Computed values

- γ-CsPbI3 (Pnma), (010) surface, 9.5 Å film: TASK calculated E_gap 4.12 eV
- Ta3Mo2Rh (Cmmm), (010) surface, 20.1 Å film: vdW-DF-cx calculated E_gap 0.00 eV
- Ta15Ba2O32 (R-3, rhombohedral): HSE calculated E_gap 0.00 eV
- Ir8Ta (I4/mmm, tetragonal), (1 0 0) surface plane, 8.2 Å thick film: GGA-PBEsol calculated E_gap 0.00 eV
- PtCo2Fe, (100) film, ~7 Å thick, outermost Fe replaced by Cu: HSE calculated E_gap 0.00 eV
- Ta2SrO6 (P-31m, trigonal): HSE calculated E_gap 6.10 eV [lab value: Ta2SrO6 (orthorhombic, Pnma): band gap 4.4 eV]
- NiRb2Cl5 (I4mm, tetragonal), (1 0 0) surface plane, 7.0 Å thick film: vdW-DF2 calculated E_gap 0.80 eV
- ScAgGe (P-6m2): HSE calculated E_gap 0.00 eV
- chalcopyrite AgAlS2 (I-42d): optB86b-vdW calculated E_gap 1.91 eV [lab value: band gap 3.13 eV (single crystal, room-temperature gap)]
- Mg2Y2Cu (Ibam): HSE12 calculated E_gap 0.00 eV
- Al4Mn4WCr3Mo4 (P-43m, cubic): GGA-PBEsol calculated E_gap 0.00 eV
- In2Sr3As4 (C2/m, monoclinic), (1 1 0) surface plane, 12.1 Å thick film: HSE calculated E_gap 1.42 eV
- VBa2S4 (P21/m, monoclinic): GGA-PBEsol calculated E_gap 0.00 eV
- Ag3AsO4 (R3c, rhombohedral): HSE (remark: doubtful) calculated E_gap 1.29 eV [lab value: Ag3AsO4 (P-43n): band gap 1.6 eV (powder)]
- Al4Co2Rh (R-3m, rhombohedral): HSE12 calculated E_gap 0.00 eV
- AlB2N2P (I-4m2, tetragonal), (1 0 0) surface plane, 8.9 Å thick film: GGA-PBEsol calculated E_gap 0.31 eV
- BiScSr2O6 (R-3, rhombohedral), (11-20) surface plane, 5.8 Å thick film: vdW-DF calculated E_gap 1.65 eV
- AuCsTeSe2 (C2/c, monoclinic), (0 0 1) surface plane, 7.3 Å thick film: HSE calculated E_gap 2.24 eV
- MnFe4PtNi2 (Cm): HSE calculated E_gap 0.00 eV
- SnGaAu3 (P21/m, monoclinic): HSE calculated E_gap 0.00 eV
- ordered In0.5Ga0.5Al4N2P3 (Cm, monoclinic): HSE calculated E_gap 0.36 eV
- cotunnite HfO2, (0 1 0) surface plane, 9.9 Å thick film: HISS+SOC calculated E_gap 6.22 eV [lab value: bulk HfO2 (phase not stated): band gap 5.8 eV (approximate)]
- GaMnB (Cmmm, orthorhombic), (1 1 0) surface plane, 11.1 Å thick film: HISS calculated E_gap 0.00 eV
- Al2Ir2La, (100) film, thickness: approx. 8 Å, indexing: ordered cell, substitution: In for outermost Al: HISS calculated E_gap 0.00 eV